Computed values

crystal, space group, case, theory, remark, result, lab value
VPtSe4, -, "tungsten-on-vanadium substitution in a sheet, 1/6 substitution", PET-OMat-S (machine-learned potential), -, substitutional energy 1.26 eV, -
BaIr2GaSn, P4/nmm, "(100) surface, 8.9 Å film", DFT-r2SCAN, -, mean distance to the closest neighbouring atom 2.690 angstrom; film thickness measured between the outermost atomic centers 7.311 angstrom; minimum interatomic distance 2.462 angstrom, -
beta′-MoO3, "P21/c, #14", "nickel-on-molybdenum substitution (site 1 of 2), 1/8 substitution", r2SCANh, -, calculated largest Eg near the Fermi energy 1.752 eV; calculated gap between the highest occupied and lowest unoccupied levels 1.752 eV; total magnetization of the cell 2 μB; largest on-site spin moment 0.924 μB, "undoped MoO3 (orthorhombic alpha-MoO3, Pnma): band gap = 3.2 eV"
Mg4Cd4S2AsTe5, "P2, #3", middle dopant–dopant configuration, BEEF-vdW, "doubtful: the moment doesn't fit the electron count, so bands are partly filled on this k-mesh", calculated largest Eg near the Fermi energy 1.045 eV; calculated gap between the highest occupied and lowest unoccupied levels 0.000 eV, -
KNbO3(10-11), "R-3, #148", 9.1 Å thick film, MS2, -, ionization potential 5.93 eV, -
Fe6PtPdNi4, "P4mm, #99", "silver-on-nickel substitution (site 1 of 4), Ag doping level: 25%", DFT-PBEsol, -, unit-cell edge length a 2.593 angstrom; lattice parameter c 21.85 angstrom; average bond length at the dopant site (12 nearest neighbors) 2.710 angstrom; lattice volume change on a per-atom basis 4.660 %, -
NiAu4Ag, P4/mmm, "neutral Au vacancy (next to 4 Ag and 8 Au), 24-atom cell", DFT-PBEsol, -, electronic density of states near the Fermi level (within about 0.4 eV) 0.758 states/eV per atom, -
CrAsTe, P213, -, DFT-PBEsol, -, conduction-band effective mass 0.35 m0, -